| Formula | Space group | experimental value | Functional | Result |
|---|---|---|---|---|
| Cu3NbO4 | I-42m | - | HSE06 | calculated lowest direct bandgap 1.44 eV |
| weberite-type La3O7Ta | Cmcm | band gap 4.6 eV (orthorhombic weberite) | r²SCANh | calculated lowest direct bandgap 4.98 eV; calculated band gap including spin-orbit coupling 4.83 eV; density 7.17 g/cc; energy relative to competing phases -53 meV per atom |
| stannous telluride | Cmcm | SnTe (Fm-3m): band gap 0.3 eV (0 K) | HSE06 | calculated lowest direct bandgap 0.86 eV |
| K16Mo7O29 | Pm | - | HSE06 | calculated lowest direct bandgap 2.18 eV |
| Ge2NaP3Si | Pmc21 | - | HSE06 | calculated lowest direct bandgap 2.14 eV; calculated band gap including spin-orbit coupling 2.10 eV |
| Ag3VO4 | C2/c | - | HSE06 | calculated lowest direct bandgap 2.46 eV; calculated band gap including spin-orbit coupling 2.04 eV |
| AlAsTeZn | P-421m | - | HSE06 | calculated lowest direct bandgap 2.39 eV; calculated band gap including spin-orbit coupling 2.19 eV |
| Nb2O8Sr3 | R-3m | - | HSE06 | calculated lowest direct bandgap 5.89 eV |
| GaAlO3 | R3c | GaAlO3 (alloy, R-3c): band gap 6.45 eV (film, XPS energy-loss onset) | HSE06 | calculated lowest direct bandgap 5.97 eV; calculated band gap including spin-orbit coupling 5.88 eV |
| Ba3F2O5Sc2 | I4/mmm | - | HSE06 | calculated lowest direct bandgap 4.23 eV; calculated band gap including spin-orbit coupling 4.23 eV; density 5.19 g/cc; energy relative to competing phases 65 meV per atom |
| BaCaAu4O8 | I-4 | - | HSE06 | calculated lowest direct bandgap 3.27 eV; calculated band gap including spin-orbit coupling 3.13 eV; density 9.16 g/cc; energy relative to competing phases 15 meV per atom |
| Cs2Mg2O12RhSb3 | P-4 | - | PBEsol | calculated lowest direct bandgap 1.25 eV |
| Mg2In2Se5 | R3m | - | HSE06 | calculated lowest direct bandgap 1.33 eV |
| MoO6W | P21 | - | HSE06 | calculated lowest direct bandgap 3.17 eV; calculated band gap including spin-orbit coupling 3.09 eV |
| Hf2MgO5 | Cmcm | - | HSE06 | calculated lowest direct bandgap 6.46 eV |
| silver metaniobate | R3c | AgNbO3 (Pbcm): band gap 2.8 eV (polycrystal, UV-vis absorption); AgNbO3 (phase not stated): band gap 2.7 eV, density 6.8 g/cm³ (theoretical (X-ray) density) | HSE06 | calculated lowest direct bandgap 3.77 eV; calculated band gap including spin-orbit coupling 3.62 eV; density 6.72 g/cc; energy relative to competing phases 42 meV per atom |
| cubic hafnium vanadate | Pa-3 | - | HSE06 | calculated lowest direct bandgap 4.17 eV |
| B2SO6 | I-42m | - | HSE06 | calculated lowest direct bandgap 8.24 eV |
| Al2Ca4Ga4O14 | C2 | - | HSE06 | calculated lowest direct bandgap 4.49 eV; density 3.21 g/cc |
| La4O12Ti3 | R-3 | optical gap 3.9 eV (at an unstated temperature, from a diffuse-reflectance Tauc plot, on a powder) | r²SCANh | calculated lowest direct bandgap 4.34 eV; density 6.36 g/cc; energy relative to competing phases 8 meV per atom |
| NbO4Sb | Pna21 | band gap 3.1 eV (powder) | HSE06 | calculated lowest direct bandgap 3.83 eV; calculated band gap including spin-orbit coupling 3.72 eV |
| Cs2F3HfO9Ta3 | P213 | - | HSE06 | calculated lowest direct bandgap 5.96 eV |
| B6O12SeZn4 | I-43m | band gap 4.42 eV (optical) | HSE06 | calculated lowest direct bandgap 6.20 eV; calculated band gap including spin-orbit coupling 6.14 eV |
| As4Be2GeSi | I-4 | - | HSE06 | calculated lowest direct bandgap 1.69 eV |
| InN3Si2 | Cmc21 | - | HSE06 | calculated lowest direct bandgap 2.17 eV; calculated band gap including spin-orbit coupling 1.87 eV |
| K2Ba3F8 | P-3m1 | - | HSE06 | calculated lowest direct bandgap 7.68 eV |
| AlO9Sr3TaZr | P3m1 | - | HSE06 | calculated lowest direct bandgap 5.05 eV; calculated band gap including spin-orbit coupling 4.80 eV |
| monoclinic MnSb2S4 | C2/m | - | HSE06 | calculated lowest direct bandgap 2.07 eV |
| cuprous aluminum tetrabromide | P-42c | optical gap 4.39 eV (powder, diffuse reflectance onset) | HSE06 | calculated lowest direct bandgap 4.11 eV |
| As2Mg2Zn | P42mc | - | r²SCANh | calculated lowest direct bandgap 1.49 eV; density 3.88 g/cc; energy relative to competing phases 42 meV per atom |
| Cs3F3GeO2 | I4cm | - | HSE06 | calculated lowest direct bandgap 5.52 eV; density 4.43 g/cc |
| CaHg2O2 | P63/mmc | - | HSE06 | calculated lowest direct bandgap 2.42 eV |